Simulation summary

compound & symmetry & method & formation energy from the elements [eV/atom] & lab value \\
\hline
half-Heusler niobium iron antimonide & - & r2SCAN+D4 & -0.27 & - \\
cubic sodium chlorate & - & BEEF-vdW & -0.67 & formation enthalpy -358 kJ/mol \\
Sr2Si5N8 & Pmn21 & r2SCAN+rVV10 & -1.46 & - \\
orthorhombic thulium orthoferrite & - & r2SCAN+D3 & -2.90 & - \\
hexagonal Na3Sb & P63/mmc & r2SCAN+rVV10, corrected for spin-orbit coupling & -0.56 & formation enthalpy -227 kJ/mol (hexagonal, 298 K) \\
AlAs (aluminium arsenide) & - & GGA-PBEsol & -0.44 & formation enthalpy -27 kcal/mol \\
α-cadmium(II) sulfate & Pmn21 & PET-OMATPES (a learned potential that was trained on r2SCAN), at its own relaxed structure and not DFT's & -1.51 & formation enthalpy -1.6061 eV/atom (291 K) \\
K2Mo2O7 (dipotassium dimolybdate) & P-1 & revPBE+D3 & -2.02 & - \\
iridarsenite (iridium diarsenide) & - & HSE06+D3 & -0.68 & - \\
InTe & Fm-3m & HSE06, corrected for spin-orbit coupling & -0.34 & InTe (I4/mcm): formation enthalpy -71.2 kJ/mol, or -0.369 eV/atom (298.15 K, direct synthesis in a calorimetric bomb) \\
calcite-type vanadium(III) borate & R-3c & MS2 & -2.54 & - \\
Cs2In2(Te4O10)(TeO3)2 & P-1 & B3LYP & -1.28 & - \\